| Formula | Space group | Case | Method | Computed direct band gap [eV] | experiment |
|---|---|---|---|---|---|
| Cd4Zn2S3Se3 | P3m1 | +3% shear strain between [11-20] and [0001] | PBE+D3 | 0.733 | - |
| cubic TiSrO3 | - | -1.5% [111] uniaxial strain | HSE06 | 3.562 | unstrained TiSrO3 (cubic perovskite, Pm-3m): smallest direct gap = 3.77 eV (single crystal, 300 K, spectroscopic ellipsometry) |
| AsCl3 | - | 2D slab | GGA-PBE | 3.223 | - |
| antifluorite Li2Se | - | - | GGA-PBE | 3.369 | - |